DFT results

## NiO (Fm3̄m)
PBE results
remark: doubtful
elastic modulus C44: 41.85 GPa
Poisson's ratio νH in the Hill approximation: 0.389
vL (polycrystal): 6.304 km/s
vt (polycrystal): 2.683 km/s
Debye temperature from elastic constants: 434.1 K
expt.: C44 = 105 GPa (298 K, ultrasonic), Poisson's ratio = 0.28 (single crystal, 298 K), longitudinal speed of sound = 6.58 km/s (298 K), transverse speed of sound = 3.68 km/s (293 K), Debye temperature = 595 K (NaCl structure, calorimetric)

## ZrVCN (P4/mmm), in the unit cell of ZrNbCN
r2SCAN results
remark: doubtful
elastic modulus C44: 133.8 GPa
largest atomic spin magnetic moment: 1.413 μ_B
Poisson's ratio νH in the Hill approximation: 0.184
vL (polycrystal): 7.807 km/s
vt (polycrystal): 4.857 km/s
Debye temperature from elastic constants: 699.9 K

## ordered Na₀.₅Li₀.₅Ta₀.₅Nb₀.₅O₃ (R3)
SevenNet-0 (machine-learned potential) results
elastic modulus C44: 42.21 GPa
Poisson's ratio νH in the Hill approximation: 0.280
vL (polycrystal): 5.400 km/s
vt (polycrystal): 2.983 km/s
Debye temperature from elastic constants: 434.6 K

## HfNbN₂ (P6̄m2)
PET-MAD-S 1.6 (machine-learned potential) results
elastic modulus C44: 166.0 GPa
Poisson's ratio νH in the Hill approximation: 0.196
vL (polycrystal): 6.531 km/s
vt (polycrystal): 4.014 km/s
Debye temperature from elastic constants: 592.0 K

## NaLaRu₂O₆ (P4/mmm)
MACE-MPA-0 (machine-learned potential) results
elastic modulus C44: 41.29 GPa
Poisson's ratio νH in the Hill approximation: 0.374
vL (polycrystal): 6.206 km/s
vt (polycrystal): 2.784 km/s
Debye temperature from elastic constants: 402.8 K

## ordered AgGa₀.₂₅Al₁.₇₅ (R3m)
MACE-MPA-0 (machine-learned potential) results
elastic modulus C44: 13.94 GPa

## Ge2TiSnO6 (R3m)
MACE-MPA-0 (machine-learned potential) results
elastic modulus C44: 15.13 GPa

## RuFe₃Si₄ (R3)
PBE results
elastic modulus C44: 121.0 GPa

## ordered Cs₀.₅K₀.₅I (R3̄m), external pressure of 2 GPa
PET-OMAD-S (machine-learned potential) results
elastic modulus C44: 15.70 GPa
Poisson's ratio νH in the Hill approximation: 0.369
vL (polycrystal): 2.586 km/s
vt (polycrystal): 1.179 km/s
Debye temperature from elastic constants: 113.3 K

## Rh (Fm3̄m)
PBE results
elastic modulus C44: 185.9 GPa
Poisson's ratio νH in the Hill approximation: 0.251
vL (polycrystal): 6.173 km/s
vt (polycrystal): 3.562 km/s
Debye temperature from elastic constants: 487.9 K
expt.: C44 = 184 GPa (single crystal), Poisson's ratio = 0.26 (fcc, 293 K), longitudinal speed of sound = 6 km/s (polycrystal), transverse speed of sound = 3470 m/s, Debye temperature = 480 K (0 K)

## ordered ZrSSe₀.₂₅Te₀.₇₅ (R3m)
PET-MAD-S 1.6 (machine-learned potential) results
elastic modulus C44: 18.93 GPa
Poisson's ratio νH in the Hill approximation: 0.252
vL (polycrystal): 3.770 km/s
vt (polycrystal): 2.171 km/s
Debye temperature from elastic constants: 236.7 K

## YAlO₃ (R32)
MACE-MPA-0+D3(BJ) (machine-learned potential) results
elastic modulus C44: 73.98 GPa
Poisson's ratio νH in the Hill approximation: 0.311
vL (polycrystal): 7.773 km/s
vt (polycrystal): 4.074 km/s
Debye temperature from elastic constants: 600.9 K
expt.: YAlO3 (Pnma): longitudinal speed of sound = 8.13 km/s (at room temperature, from the elastic moduli and density); YAlO3 (perovskite structure, Pnma): transverse speed of sound = 4.57 km/s (polycrystal)

## LiAlSn₂O₆ (R3)
rigid-ion Morse (force field) results
elastic modulus C44: 56.80 GPa
Poisson's ratio νH in the Hill approximation: 0.313
vL (polycrystal): 6.796 km/s
vt (polycrystal): 3.547 km/s
Debye temperature from elastic constants: 538.6 K

## AlLa (Pm3̄m)
PBEsol results
elastic modulus C44: 53.78 GPa
Poisson's ratio νH in the Hill approximation: 0.252
vL (polycrystal): 4.337 km/s
vt (polycrystal): 2.499 km/s
Debye temperature from elastic constants: 277.4 K

## ordered Mg₀.₅Cd₀.₅Co₂O₃ (P3m1)
CHGNet 0.3.0 (machine-learned potential) results
elastic modulus C44: 16.49 GPa
Poisson's ratio νH in the Hill approximation: 0.407
vL (polycrystal): 4.927 km/s
vt (polycrystal): 1.947 km/s
Debye temperature from elastic constants: 279.4 K

## Ti2HfCN2 (P3m1)
PET-OMAD-S (machine-learned potential) results
elastic modulus C44: 191.3 GPa

## SeI₂ (P4₂/mnm)
rev-vdW-DF2 results
elastic modulus C44: -0.67 GPa

## Mo (Im3̄m)
r2SCAN results
elastic modulus C44: 102.3 GPa
Poisson's ratio νH in the Hill approximation: 0.304
vL (polycrystal): 6.559 km/s
vt (polycrystal): 3.482 km/s
Debye temperature from elastic constants: 462.6 K
expt.: C44 = 110 GPa (bcc, single crystal, 298 K), Poisson's ratio = 0.293 (fiber), longitudinal speed of sound = 6.25 km/s (polycrystal, 295 K), transverse speed of sound = 3.487 km/s (298 K, quasi-isotropic), Debye temperature = 380 K (bcc, mean value)

## Cd₂AsBr (P3m1)
AM05 results
elastic modulus C44: 4.14 GPa

## ordered Mg₀.₄Zn₀.₆Se (R3m)
MACE-MPA-0 (machine-learned potential) results
elastic modulus C44: 17.74 GPa
Poisson's ratio νH in the Hill approximation: 0.318
vL (polycrystal): 4.359 km/s
vt (polycrystal): 2.250 km/s
Debye temperature from elastic constants: 256.0 K

## Ca₃Ag₃PSb₂ (P6̄)
PET-OMat-S (machine-learned potential) results
elastic modulus C44: 32.94 GPa
Poisson's ratio νH in the Hill approximation: 0.268
vL (polycrystal): 4.061 km/s
vt (polycrystal): 2.287 km/s
Debye temperature from elastic constants: 264.3 K

## ordered In₀.₅Al₀.₅P (P3m1)
PET-MAD-S 1.6 (machine-learned potential) results
elastic modulus C44: 29.98 GPa
Poisson's ratio νH in the Hill approximation: 0.283
empirical-model Hv: 5.521 GPa
vL (polycrystal): 5.738 km/s
vt (polycrystal): 3.156 km/s
Debye temperature from elastic constants: 368.1 K

## MoPb₂ (P6₂22)
PBE results
remark: doubtful
elastic modulus C44: 40.54 GPa
Poisson's ratio νH in the Hill approximation: 0.309
vL (polycrystal): 3.368 km/s
vt (polycrystal): 1.772 km/s
Debye temperature from elastic constants: 208.7 K

## ordered Sn₀.₁Si₀.₄Ge₀.₅ (R3m)
PET-OMat-S (machine-learned potential) results
elastic modulus C44: 38.45 GPa